Within r2SCAN, a neutral rubidium vacancy ($\mathrm{V_{Rb}}$) in RbZn$_4$As$_3$ in No. 123 (periodic cell with 32 atoms) is found to have an average displacement of first-nearest-neighbor atoms away from the defect site of -0.008 Å and a maximum host-atom displacement of 0.081 Å. Within PBE+D3(BJ), TiPBr in P3m1 is found to have a theoretical largest gap near E$_F$ of 1.097 eV and a theoretical E$_{LUMO}$ − E$_{HOMO}$ of 1.097 eV. When Li4NH (I41/a) is measured, a = 4.877, c = 9.877 Å (293 K, diffraction). Within r2SCAN, Li$_4$NH in No. 88 is found to have an a-axis length of 4.832 Å, a lattice parameter c of 9.833 Å, a ρ$_{calc}$ of 1.238 g cm⁻³, an average nearest-neighbour interatomic distance of 1.940 Å and a separation of the closest pair of atoms of 1.926 Å. BiSbSe$_3$ in No. 8 was studied in HSE06@PBE (remark: doubtful: the step to a band edge, which was taken from another method's bands, may not hold here), where its theoretical energy gap equals 0.6 eV. A nanosheet of black As (1-layer) was studied in LDA, where its ionization potential (IP) equals 4.4 eV. Within PBE, the (11-20) InGa$_2$As$_2$Sb surface in No. 156 (thickness t = 8.5 Å) is found to have an ionization potential (IP) of 4.8 eV. Within PBE, MgCdZn$_4$O$_6$ in No. 156 is found to have an average volume per atom of 13 Å3/atom. A two-dimensional structure of Mo3ReS8 (molybdenum rhenium sulfide) was studied in r2SCAN, where its work function equals 4.5 eV.